First-principles data

## La2PbS4 (space group I-42d), -1.5% uniaxial deformation along [110]
GGA-PBE results
mean transverse strain: 0.596 %

## ordered Cd0.75Zn0.25Se (space group Pm), +1.6% uniaxial deformation along [100]
GGA-PBEsol results
electron effective mass: 0.06 m_e

## gamma-CuI (space group F-43m), external pressure of 8 GPa
GGA-PBE results
lattice constant a: 5.799 Å
density: 6.485 g/cm³
mean distance to the nearest neighbour: 2.511 Å
shortest distance from I to its first shell of neighbours: 2.511 Å
longest distance from I to its first shell of neighbours: 2.511 Å
change in volume: -13.20 %
experimental value: CuI (marshite, sphalerite type, F-43m) at ambient pressure: density 5.71 g/cm³ (299 K, X-ray diffraction); CuI (sphalerite, F-43m) at ambient pressure: a = 6.043 Å (298 K)

## CdMg3O4, sheet
WC results
remark: doubtful
electron affinity: 2.76 eV

## NiAs-type TiAs, +0.8% (0001) biaxial strain
PET-MAD-S 1.6 (machine-learned potential) results
energy relative to the unstrained cell: 1.472 meV/atom
mean in-plane stress, positive in tension: 1.676 GPa

## GaAl3O6 (space group R3)
HSE06@PBE results
calculated band gap: 6.32 eV
experimental value: GaAl3O6 (alloy, R-3c): band gap 7.88 eV (film, XPS energy-loss onset)

## HfZrGe2O8 (space group P2)
TPSS results
remark: doubtful: it includes the strain energy of another functional's geometry
formation energy: -2.52 eV/atom

## Ga2S3 (space group R-3c)
MACE-MPA-0 (machine-learned potential) results
lowest optical phonon at the zone centre (negative if imaginary): 57.25 cm⁻¹

## InGa2AsBi2 (space group Cm)
GGA-PBE results
density of states within about 0.2 eV of the Fermi level: 0.099 states/eV per atom

## Ca2La (space group Fd-3m)
GGA-PBEsol results
remark: without LO-TO splitting
highest zone-center phonon: 247 cm-1

## NiPd3 (space group Pm-3m), using the Al3Ni cell parameters
SevenNet-0 (machine-learned potential) results
longitudinal speed of sound in a polycrystal: 5.090 km/s
transverse speed of sound in a polycrystal: 2.349 km/s
elastic Debye temperature: 325.6 K

## HfTa2NbSi4 (space group Pmm2)
revTPSS results
density of states within about 0.2 eV of the Fermi level: 0.425 states/eV per atom

## Co3Ir (space group Pmm2), +3% (001) biaxial strain
r²SCAN results
calculated band gap: 0.00 eV

## MgCdZn2O4 (space group R3m), -1.5% biaxial strain in the (0001) plane
GGA-PBE results
hole mass (harmonic mean over directions): 0.579 m_e
energy relative to the unstrained cell: 3.759 meV/atom
mean in-plane stress, positive in tension: -2.975 GPa

## LaAl7N8 (space group P4/mmm)
PET-OMat-S (machine-learned potential) results
lowest optical phonon at the zone centre (negative if imaginary): -528.8 cm⁻¹

## ordered Zr0.5Ti0.5Si0.5Ge0.5 (space group Pmm2), +1.5% uniaxial deformation along [100]
WC results
density of states within about 0.2 eV of the Fermi level: 0.531 states/eV per atom
mean Fermi velocity: 3.596 10⁵ m/s

## Mg2ZrSiO6 (space group R3)
GGA-PBE results
remark: without LO-TO splitting
highest zone-center phonon: 691 cm-1

## LiAgPtSn (space group F-43m)
DFT-LDA results
density of states within about 0.2 eV of the Fermi level: 0.303 states/eV per atom
mean Fermi velocity: 10.59 10⁵ m/s
shear modulus (Hill average): 24.28 GPa
Young's modulus (Hill average): 68.45 GPa
elastic constant C11: 130.8 GPa
elastic constant C12: 123.7 GPa

## Co2PtNi5 (space group P4/mmm)
SevenNet-l3i5 (machine-learned potential) results
elastic constant C44: 137.9 GPa
Poisson's ratio (Hill average): 0.327
longitudinal speed of sound in a polycrystal: 5.838 km/s
transverse speed of sound in a polycrystal: 2.962 km/s
elastic Debye temperature: 438.2 K

## PbMg5S3Se3 (space group Cm)
r²SCAN results
density: 3.511 g/cm³
mean distance to the nearest neighbour: 2.503 Å
lattice constant a: 15.10 Å
lattice constant b: 4.184 Å
lattice constant c: 10.10 Å
β of the conventional cell: 101.0 °

## Cu2Co2N (space group P4/mmm)
PET-OMat-S (machine-learned potential) results
bulk modulus: 171 GPa

## VPtTe4 (space group P2/m)
DFT-LDA results
density of states within about 0.2 eV of the Fermi level: 0.660 states/eV per atom
spin polarisation near the Fermi level: 47.71 %
largest spin moment on one atom: 1.420 μB

## ZrPt3Si3Ge (space group Pm), +1% biaxial strain in the (001) plane
vdW-DF-cx results
density of states within about 0.2 eV of the Fermi level: 0.413 states/eV per atom

## cubic perovskite CsPbF3, -0.75% uniaxial deformation along [001]
PET-MAD-S 1.6 (machine-learned potential) results
energy relative to the unstrained cell: 0.363 meV/atom
uniaxial stress, positive in tension: -0.698 GPa